First-principles data

Ba3ScHf2O9 (P-3m1, #164); BEEF-vdW; mean density of states in a window of roughly ±0.4 eV centred on EF: 0.617 states/eV per atom
orthorhombic AgCNS, W_Ag defect, substitution level 1/8; HSE06 hybrid DFT (remark: doubtful: a hybrid seldom loses a moment, so this one has probably kept a false state from its start); calculated maximum gap around the Fermi energy: 1.763 eV; calculated HOMO-LUMO energy gap ΔEHL: 0.000 eV; total spin moment per cell: 0.000 μ_B; largest local magnetic moment (spin contribution): 0.000 μ_B [expt.: AgCNS (C2/c): band gap = 3.4 eV (powder, nanostructure, diffuse reflectance)]
CsRb2Au3Sb2 (R-3m, #166); PET-OMat-S (machine-learned potential); elastic stiffness coefficient c44: 7.38 GPa; Γ-point frequency of the computational cell's topmost phonon branch: 179.2 cm^-1; νH: 0.330; longitudinal wave speed cL in a polycrystal: 1.865 km s⁻¹; polycrystalline transverse sound velocity: 0.940 km s⁻¹; θD from the mean sound velocity: 94.56 K
TaFeAs (Pnma, #62), Mo_Ta defect, substitution level 1/8; r2SCAN meta-GGA; mean density of states in a window of roughly ±0.4 eV centred on EF: 0.524 states/eV per atom